Calculated properties

GGA-PBEsol gives paradamite (HZn2AsO5) a unit-cell edge length a of 5.580 Å, a b of 5.798 Å and a c of 6.782 Å. Measurements on it find a = 5.657 Å (single crystal, single-crystal X-ray diffraction, on the paper's own axes).
GGA-PBEsol gives the Cd_In defect in delafossite CuInO2 (1 in every 7 substituted) a unit-cell edge length a of 3.314 Å, a c of 17.37 Å, a mean dopant–neighbour distance over the 6 closest atoms of 2.300 Å and a relative variation of the volume per atom of 0.632 %.
GGA-PBE gives rock-salt SnSe in Fm-3m a unit-cell edge length a of 6.053 Å, a D_calc of 5.922 g/cm³, a mean nearest-neighbor separation of 3.026 Å and an average distance d_avg from Se to the 6 nearest atoms of 3.026 Å. Measurements on it find a = 6.02 Å (halite, 298 K). Measurements on SnSe (orthorhombic distorted rock salt, Pnma) find a density of 6.18 g/cm³ (300 K).
GGA-PBEsol gives TiWSi4 in F222, No. 22 a unit-cell edge length a of 4.649 Å, a b of 8.195 Å, a c of 8.528 Å, a D_calc of 7.033 g/cm³, a mean nearest-neighbor separation of 2.503 Å and a minimum interatomic distance of 2.481 Å.